Simulation summary

Q: What does PBE give for Ga4ZnCa (P-6m2)?
A: The formation enthalpy is -0.19 eV per atom.

Task: estimate the DD-r2SCANH with spin-orbit coupling result for BaC4O4 (barium squarate) (C2/m).
Answer: DD-r2SCANH minimum direct gap minus fundamental gap 0.00 eV

Task: estimate the r2SCAN with independent particles and HSE06's gap result for SeIBr (Cm) (gap: HSE06, wavelength: 589, thickness: 500).
Answer: IPA optical dielectric constant 8.89

Q: What does r2SCAN give for 2H-CuYO2 (P6_3/mmc)?
A: The average electron effective mass is 0.84 m_e.

In the lab, MgF2 (P42/mnm) shows a highest zone-centre phonon of 515 cm⁻¹ (polarized Raman scattering at room temperature).
Task: estimate the r2SCAN result for α-PbO2-type magnesium difluoride (remark: without LO-TO splitting).
Answer: maximum zone-center phonon frequency (no LO-TO splitting) 525 cm⁻¹

Task: estimate the r2SCAN+rVV10 result for Hg3BClF3 (Cm).
Answer: spectral width of the transparent region above the lowest plasmon frequency 1.52 eV, hyperbolic bandwidth 3.60 eV, chroma in the L*a*b* color space 0.00, lightness in CIE L*a*b* colour space 70, a* (redness/greenness) 0.00 and CIE b* 0.00

Task: estimate the a relaxation time of 10 fs in r2SCAN result for Tl2SnCl6 (thallium hexachlorostannate) (Fm-3m) (temperature: 600, doping: 21).
Answer: maximum n-type power factor at 600 K (τ = 10 fs) 7.3 μW/(cm K²) and peak thermoelectric power factor (PF) for holes at 600 K with a constant relaxation time of 10 fs 67.0 μW/(cm K²)

Task: estimate the linear response in PBEsol result for ZnBa2 (I4/mmm).
Answer: electron-phonon coupling parameter λel-ph 0.55

Q: What does r2SCAN give for Zr4BSe3 (P63/mmc)?
A: The net magnetic moment μ is 0.00 μB per atom.

Task: estimate the PBEsol, for the best-conducting or the mean polarisation result for TaVC2 (R-3m) (wavelength: 633, thickness: 10) (remark: above a zero of ε1 at 1.74 eV that is too damped to count).
Answer: energy ħω_pl of the lowest plasma resonance (highest-conductivity or mean polarisation) 23.38 eV

Q: What does HSE06 give for CuLiO (I4/mmm)?
A: The calculated minimum direct energy gap is 2.99 eV.

When ZnGeP2 (I-42d) is measured, the hole mass is 0.5 m_e (chalcopyrite).
Q: What does r2SCAN+rVV10, averaged at 300 K give for chalcopyrite zinc germanium diphosphide (I-42d)?
A: The average hole effective mass is 0.39 m_e.